At the PBEsol level, FeSc$_3$C$_4$ [Immm] shows a lattice parameter a of 3.357 Å, a lattice parameter b of 4.311 Å, a unit-cell edge length c of 11.96 Å, a density of 4.580 g/cm^3 and a mean distance to the closest neighbouring atom of 1.859 Å. When it is measured, a = 3.369, b = 4.382, c = 12.096 Å (293 K, X-ray diffraction, on the paper's own axes).
According to PBEsol, Ga$_2$AsSb [P$\bar{4}$m2] has a lattice parameter a of 4.183 Å, a unit-cell edge length c of 11.76 Å, a density of 5.425 g/cm^3, a mean distance to the closest neighbouring atom of 2.543 Å, a minimum first-shell distance around Ga of 2.499 Å and a longest Ga–neighbour distance in the first coordination sphere of 2.616 Å.